First-principles data

DFT-PBE run on hexagonal ScRh3B2 (space group P6/mmm) finished: magnetic moment = 0.00 μB per atom
r2SCAN+rVV10 run on rhombohedral KBiTe2 (space group R-3m) finished: compression modulus = 30 GPa
DFT (r2SCAN) run on NaCl-type RhH finished: formation enthalpy = 0.05 eV/atom
DD-r2SCANH with spin-orbit coupling run on monoclinic KCu3S2 (space group C2/m) finished: calculated energy band gap = 1.71 eV [observed: band gap 1.46 eV (powder, UV-vis absorption)]
r2SCAN+U run on monoclinic V2F5 (space group C2/c) finished: formation enthalpy = -3.06 eV/atom
DFT (r2SCAN) run on rhombohedral LiCd4Bi3 (space group R-3m) finished: shear modulus of elasticity = 9 GPa, E = 25 GPa
DFT (r2SCAN) run on orthorhombic Ca2Pb (space group Pnma) finished: formation enthalpy = -0.72 eV/atom [observed: formation enthalpy -215.6 kJ/mol]
r2SCAN+U run on triclinic Cu3Co2W2O11 (space group P-1) finished: mass per unit volume = 6.20 g/cc, decomposition energy ΔEd (compound minus competing phases) = 165 meV atom⁻¹
DFT (r2SCAN) run on orthorhombic TaCoAs (space group Pnma) finished: magnetic moment = 0.26 μB per atom
DFT (r2SCAN) run on TaMn4Ni (space group P4/mmm) finished: magnetic moment = 0.00 μB per atom
r2SCAN+rVV10 run on hexagonal K2W3Mo3Te6 (space group P-6) finished: magnetic moment = 0.00 μB per atom
DFT (r2SCAN) run on monoclinic Na2PtO3 (space group C2/m) finished: formation enthalpy = -1.33 eV/atom